Calculated properties

formula	space group	system	functional	remark	result	observed
rhombohedral RbIO3	No. 160	-	PBEsol	-	volume 18.0 Å3/atom	RbIO3 (Pm-3m): volume 18.47 Å³/atom (diffraction)
MgCdHg4Te6	P3m1	+1.5% biaxial strain in the (0001) plane, other dimensions held	r2SCAN	-	lowest ω_opt(Γ) (< 0 if imaginary) 15.27 1/cm	-
tetragonal CuBiOTe	No. 129	-0.75% uniaxial strain along [100]	HSEsol+SOC	-	calculated minimum direct band gap 0.360 eV; strain energy Es 0.373 meV/atom; σ (uniaxial, tension positive) -0.823 GPa	-
tetragonal Cs2N3I	No. 127	-	r2SCAN	-	E_f -0.80 eV/atom	-
trigonal TiMoS2Te2	No. 156	+1.5% shear strain between [11-20] and [0001]	r²SCAN+rVV10	-	electronic DOS in a window of about ±0.2 eV centered on the Fermi energy 0.257 states/eV per atom	-
BeZnS2	Pmc21	-	SG4	-	lowest ω_opt(Γ) (< 0 if imaginary) 73.42 1/cm	-
chalcopyrite CuGaSe2	-	-	LDA	-	volume 21.1 Å3/atom	volume 21.76 Å³/atom (293 K, diffraction)
tetragonal Al4NP2As	No. 115	-	r2SCAN	doubtful	orientationally averaged effective hole mass (harmonic average) 0.354 m₀	-
orthorhombic SrMg3S4	No. 65	-	MACE-MPA-0 (machine-learned potential)	-	E_f -1.53 eV/atom	-
rhombohedral ordered Ba0.5Sr0.5SeO3	No. 148	+1.5% uniaxial strain along [1-100]	MACE-MPA-0 (machine-learned potential)	-	volume 18.9 Å3/atom	-
rhombohedral ordered Rb0.8K0.2H	No. 166	-	LDA	doubtful	orientationally averaged effective hole mass (harmonic average) 0.705 m₀	-
rhombohedral NaBa2AgBr6	No. 146	at 1 GPa	AM05	-	volume 33.1 Å3/atom	-